First-principles data

- Mn3 O4 in I41/amd: revPBE spin moment of manganese 3.82 μB [experiment: ordered moment 4.65 μB (for Mn, the largest, on the Mn²⁺ site, at 4.2 K, by neutron diffraction)]
- pyrite-type MnSe2 in Pa-3: revPBE+D3 (remark: D3 may have made this false) spin moment of manganese 2.86 μB [experiment: ordered moment 5 μB (pyrite, for Mn)]
- Mn1 P1 Se3 in R-3: vdW-DF2 spin moment of manganese 4.27 μB [experiment: ordered moment 4.67 μB (for Mn, give or take 0.15, at 15 K, by neutron total scattering, on a powder)]
- Mn3Al2Si3O12 garnet: r2SCAN+rVV10 spin moment of manganese 4.31 μB